Calculated properties

ordered In0.4Sc0.6N (space group Immm) | DFT-PBEsol | hole conductivity effective mass (directional harmonic mean) 0.444 m₀
ordered Na0.5Li0.5TaSe3 (space group R32) | PBEsol0 (remark: doubtful: a single step from semilocal orbitals may not be sound here) | computed direct band gap 0.691 eV
ordered W0.5Mo0.5O3, 2D slab, +2.4% uniaxial strain along a shortest lattice vector | DFT-PBE | energy difference ΔE with respect to the unstrained lattice 4.988 meV atom⁻¹ | 2D uniaxial stress σ (positive in tension) 4.019 N/m
MoNbS2Se2 (space group P-6m2), -1.5% biaxial strain in the (0001) plane | rev-vdW-DF2 | out-of-plane strain normal to (0001) 0.569 %
ordered Hf0.5Zr0.5Se2, 2D slab, +2.4% biaxial strain in its plane | DFT-r2SCAN | ionisation energy 6.06 eV
Ruddlesden-Popper SnBa2O4 | PBE0@PBE | computed direct band gap 5.102 eV
InAs | MACE-MPA-0 (machine-learned potential) | atomic volume 29.7 A^3/atom [measured: volume 27.79 Å³/atom (diffraction)]
defect chalcopyrite Ga2CdSe4 (space group I-4), +1.5% biaxial strain in the (110) plane, other dimensions held | PBE+D3 | computed direct band gap 1.361 eV [measured: unstrained Ga2CdSe4 (thiogallate, I-4): smallest direct gap 2.32 eV (300 K, allowed transition, optical)]
Sc2O2Se (space group I4/mmm) | MACE-MPA-0 (machine-learned potential) (remark: without LO-TO splitting) | top zone-centre optical mode 533 1/cm
ordered Ga0.75Al0.25N (space group Cm), +3% uniaxial strain along [001] | vdW-DF | computed VBM–CBM gap 2.48 eV [measured: Ga0.75Al0.25N (alloy, amorphous): optical gap 4.1 eV (film, from transmission cutoff near 300 nm, UV-visible transmission)]
scheelite HfGeO4, -3% biaxial strain in the (001) plane | DFT-PBEsol | electron effective mass 0.75 m₀
SnCs2ClI5 (space group I4mm) | DFT-PBE | unit-cell edge length a 8.450 Å | c-axis length 11.83 Å | volumetric mass density 4.147 g/cc | average nearest-neighbor distance 3.099 Å | shortest bond length from Cs to its first coordination sphere 4.184 Å | longest Cs–X distance (X = first-shell neighbor) 4.247 Å
SnZnTi2 (space group Pmmm), at 6 GPa | PET-OMat-S (machine-learned potential) (remark: without LO-TO splitting) | top zone-centre optical mode 271 1/cm
Zr3CN2 (space group C2/m), C2/m order with 44% unlike pairs | DFT (LDA) | electronic density of states near the Fermi level (within about 0.4 eV) 0.287 states/eV per atom
CuPtWTi (space group P4mm) | PET-OMat-S (machine-learned potential) | single-crystal elastic constant C11 175.2 GPa | single-crystal elastic constant C12 239.2 GPa | single-crystal elastic constant C13 174.9 GPa | single-crystal elastic constant C33 277.2 GPa | single-crystal elastic constant C44 74.68 GPa
θ-Al2O3 (space group C2/m) | DFT-PBEsol | Al-site bond distance averaged over the first neighbor shell 1.865 Å